Q: What does DFT (LDA) give for NaAgTiF6 [P312, #149] (remark: doubtful)?
A: The orientationally averaged effective hole mass (harmonic average) is 6.508 mₑ.

Q: What does HSE06+D3(BJ) give for SnZr3SeTe7 [Pm, #6]?
A: The V/N is 28 Å³/atom.

Task: estimate the DFT (r2SCAN) result for BeZn2STeSe [C2, #5].
Answer: density 4.865 g/cm3, mean nearest-neighbour distance 2.352 Å, lattice parameter a 5.543 Å, b-axis lattice constant 16.79 Å, cell parameter along the c axis 5.552 Å and β (conventional cell) 90.42 degrees

Task: estimate the r2SCAN0 result for 4H-tin disulfide (at 1.5 GPa).
Answer: calculated electronic band gap 2.9 eV
In the lab, SnS2 (4-layer polytype, P63mc) at ambient pressure shows a band gap of 2.22 eV (optical absorption).

Task: estimate the PBEsol+SOC result for anti-ThCr2Si2-type Gd2BiO2 (+1% uniaxial strain parallel to [001]).
Answer: electronic DOS in a window of about ±0.2 eV centered on the Fermi energy 0.154 states/eV per atom, largest single-site spin moment (m_max) 6.724 μ_B and maximum absolute m_orb over all atomic sites 0.033 μ_B

Q: What does DFT (PBEsol) give for Y4Se3STe2 [C2, #5]?
A: The vL (polycrystal) is 3.909 km/s, the aggregate shear-wave velocity VS is 2.177 km/s and the Debye temperature from elastic constants is 231.2 K.

Task: estimate the DFT (LDA) result for AgAlSiTe4 [I-4].
Answer: formation energy per atom -0.2 eV atom⁻¹

Task: estimate the r2SCAN+SOC result for Ti2TaC3 [Immm, #71].
Answer: formation energy per atom -1.0 eV atom⁻¹

Q: What does PET-OMat-S (machine-learned potential) give for Ag2AuTlTiS4 [P-42m]?
A: The V/N is 26 Å³/atom.

Q: What does DFT (r2SCAN) give for Ta2NbRe [Fm-3m, #225]?
A: The formation energy per atom is -0.3 eV atom⁻¹.

Q: What does DFT (r2SCAN) give for MgCdZn2Te4 [I-4, #82]?
A: The static relative permittivity is 10.

Task: estimate the rev-vdW-DF2 result for 3R-WS2 [R3m] (+3% biaxial strain in the (0001) plane).
Answer: lowest q = 0 optical phonon frequency ν_opt (minus sign if imaginary) 281.8 cm-1, direction-averaged lattice contribution to the thermal conductivity at 300 K 91.30 W/(m K), κph(300 K) perpendicular to the c axis 135.1 W/(m K), c-axis κ_lat at 300 K 3.630 W/(m K) and direction-averaged lattice contribution to the thermal conductivity at 300 K with every element isotopically pure 119.6 W/(m K)
Experimentally, unstrained WS2 (P63/mmc) has a thermal conductivity of 53 W/(m K) (bilayer), a thermal conductivity of 124 W/(m K) (in the basal plane, 295 K) and a thermal conductivity of 2.9 W/(m K) (along c, 295 K, frequency-domain thermoreflectance).

Q: What does DFT (r2SCAN) give for TiW [Cmm2, #35]?
A: The electronic DOS in a window of about ±0.2 eV centered on the Fermi energy is 1.253 states/eV per atom, the polarization-averaged intraband plasma energy is 4.721 eV and the orientationally averaged ρλ figure of merit is 8.564 10⁻¹⁶ Ω m².

Q: What does DFT (PBEsol) give for KGaGe [P63/mmc, #194]?
A: The Hill shear modulus is 24.00 GPa, the polycrystalline Young's modulus (Hill) is 57.81 GPa, the elastic constant C11 is 108.7 GPa, the elastic constant C12 is 27.78 GPa and the elastic constant C13 is 4.81 GPa.

Task: estimate the DFT (r2SCAN) result for MnGaO3 [P63/mmc, #194] (at the lattice parameters of NiGaO3).
Answer: electronic DOS in a window of about ±0.2 eV centered on the Fermi energy 0.253 states/eV per atom, spin polarization near the Fermi level 100 % and largest single-site spin moment (m_max) 3.678 μ_B

Task: estimate the DFT (r2SCAN) result for Zn3PI3 [Pm, #6].
Answer: average electron effective mass 0.20 mₑ